Simulation summary

PET-MAD-S 1.6 (machine-learned potential) gives HfMo₃N₄ [P3̄m1, trigonal] (remark: without LO-TO splitting) a highest-frequency Γ mode without LO–TO splitting of 546 cm-1.
PET-OMat-S (machine-learned potential) predicts that In₆GaPAs₆ [R3m, rhombohedral] (remark: without LO-TO splitting) has a highest-frequency Γ mode without LO–TO splitting of 299 cm-1.
Tersoff (force field) predicts that zinc-blende silicon carbide (remark: without LO-TO splitting) has a highest-frequency Γ mode without LO–TO splitting of 974 cm-1. When it is measured, the highest zone-centre phonon is 797.5 cm⁻¹ (3C (zinc blende), 292 K, FTIR reflectance).
PET-OMat-S (machine-learned potential) predicts that Ag₃CuAu₂Sn₂ [Amm2, orthorhombic] (remark: without LO-TO splitting) has a highest-frequency Γ mode without LO–TO splitting of 151 cm-1.
SevenNet-0+D3(BJ) (machine-learned potential) gives KLaTi₂O₆ [Amm2, orthorhombic] (remark: without LO-TO splitting) a highest-frequency Γ mode without LO–TO splitting of 708 cm-1.
DFT (PBEsol) gives MnAg₂Sn [Fm3̄m, cubic] (remark: without LO-TO splitting) a highest-frequency Γ mode without LO–TO splitting of 147 cm-1.
DFT (PBEsol) gives nickel monosilicide (NiSi) [Pmmn, orthorhombic] (ε_[001] = -3%, uniaxial) (remark: without LO-TO splitting) a highest-frequency Γ mode without LO–TO splitting of 467 cm-1. Experimentally, NiSi (Pnma) has a highest zone-centre phonon of 398 cm⁻¹ (film, Raman scattering at room temperature).
MACE-MPA-0 (machine-learned potential) gives WGeSiO₆ [P2, monoclinic] (remark: without LO-TO splitting) a highest-frequency Γ mode without LO–TO splitting of 935 cm-1.
PBE+D3(BJ) predicts that Sn₂CGe [P4̄m2, tetragonal] (remark: without LO-TO splitting) has a highest-frequency Γ mode without LO–TO splitting of 459 cm-1.
PET-OMAD-S (machine-learned potential) gives Li₂BiNbO₆ [R3̄, rhombohedral] (remark: without LO-TO splitting) a highest-frequency Γ mode without LO–TO splitting of 752 cm-1.
PET-OMAD-S (machine-learned potential) predicts that Al₄Sb₃As [Amm2, orthorhombic] (+1.6% biaxial strain in (001), no Poisson relaxation) (remark: without LO-TO splitting) has a highest-frequency Γ mode without LO–TO splitting of 337 cm-1.
PET-OMAD-S (machine-learned potential) gives hafnium titanate (HfTiO₄) [I4̄m2, tetragonal] (ε_[001] = +1%, uniaxial) (remark: without LO-TO splitting) a highest-frequency Γ mode without LO–TO splitting of 676 cm-1.
PET-MAD-S 1.6+D3(BJ) (machine-learned potential) predicts that In₃Ga₃AlAs₇ [R3m, rhombohedral] (remark: without LO-TO splitting) has a highest-frequency Γ mode without LO–TO splitting of 374 cm-1.
MACE-MPA-0 (machine-learned potential) gives CoAuGa₂Al₂ [R3̄m, rhombohedral] (remark: without LO-TO splitting) a highest-frequency Γ mode without LO–TO splitting of 287 cm-1.
r2SCAN meta-GGA predicts that B2 PtAl (remark: without LO-TO splitting) has a highest-frequency Γ mode without LO–TO splitting of 225 cm-1.
DFT (PBEsol) gives YSc₂In₂N₅ [R3̄m, rhombohedral] (remark: without LO-TO splitting) a highest-frequency Γ mode without LO–TO splitting of 598 cm-1.
PET-OMAD-S (machine-learned potential) gives Cd₂HgS₂Se [P3m1, trigonal] (remark: without LO-TO splitting) a highest-frequency Γ mode without LO–TO splitting of 284 cm-1.
r2SCAN meta-GGA predicts that delafossite copper indium oxide [R3̄m, rhombohedral] (remark: without LO-TO splitting) has a highest-frequency Γ mode without LO–TO splitting of 669 cm-1. In the lab, CuInO2 (R-3m) shows a highest zone-centre phonon of 678 cm⁻¹ (3-layer polytype, powder, Raman).
MACE-MPA-0 (machine-learned potential) gives CuAlSn₂O₆ [R3, rhombohedral] (remark: without LO-TO splitting) a highest-frequency Γ mode without LO–TO splitting of 612 cm-1.
r²SCAN+D3(BJ) predicts that BAl₃P₂As₂ [P3m1, trigonal] (remark: without LO-TO splitting) has a highest-frequency Γ mode without LO–TO splitting of 683 cm-1.
rev-vdW-DF2 gives Cd₅SeTe₄ [I4/mmm, tetragonal] (remark: without LO-TO splitting) a highest-frequency Γ mode without LO–TO splitting of 136 cm-1.
DFT-LDA gives zinc-blende aluminum phosphide [F4̄3m, cubic] (+1.5% axial strain along [001] at fixed cross-section) (remark: without LO-TO splitting) a highest-frequency Γ mode without LO–TO splitting of 433 cm-1. Experiment gives unstrained AlP (sphalerite, F-43m) a zone-centre TO phonon of 439 cm⁻¹ (298 K).
MACE-MPA-0 (machine-learned potential) predicts that a 2D slab of platinum disulfide (PtS₂) (remark: without LO-TO splitting) has a highest-frequency Γ mode without LO–TO splitting of 323 cm-1.
DFT (PBEsol) gives SrB6 [Pm-3m] (-1.6% uniaxial strain along [110]) (remark: without LO-TO splitting) a highest-frequency Γ mode without LO–TO splitting of 1239 cm-1.
PET-OMat-S (machine-learned potential) gives Al2AsSb [Cm] (remark: without LO-TO splitting) a highest-frequency Γ mode without LO–TO splitting of 349 cm-1.
SevenNet-l3i5+D3(BJ) (machine-learned potential) gives BaCaZrTiO₆ [F4̄3m, cubic] (remark: without LO-TO splitting) a highest-frequency Γ mode without LO–TO splitting of 830 cm-1.
r²SCAN+D3(BJ)-ATM predicts that spinel Y2CdS4 [Fd-3m] (at 1 GPa) (remark: without LO-TO splitting) has a highest-frequency Γ mode without LO–TO splitting of 348 cm-1.
DFT (PBEsol) gives beta-HgS [F-43m] (remark: without LO-TO splitting) a highest-frequency Γ mode without LO–TO splitting of 171 cm-1. As measured, HgS (F-43m) has a highest zone-centre phonon of 177 cm⁻¹ (film, optical spectra).
GFN1-xTB (tight binding) predicts that SiGe [P3m1, trigonal] (remark: without LO-TO splitting) has a highest-frequency Γ mode without LO–TO splitting of 433 cm-1. In the lab, Si0.5Ge0.5 (diamond-type random alloy, Fd-3m) shows a highest zone-centre phonon of 490 cm⁻¹ (film, 300 K, Raman scattering).
PET-OMat-S (machine-learned potential) gives Al₂PSb [R3m, rhombohedral] (fixed Al₂PAs cell) (remark: without LO-TO splitting) a highest-frequency Γ mode without LO–TO splitting of 473 cm-1.
PET-OMat-S (machine-learned potential) gives RuCo₃Si₈ [Cmmm, orthorhombic] (remark: without LO-TO splitting) a highest-frequency Γ mode without LO–TO splitting of 347 cm-1.
DFT (PBEsol) gives TaW₂ [Fmmm, orthorhombic] (remark: without LO-TO splitting) a highest-frequency Γ mode without LO–TO splitting of 194 cm-1.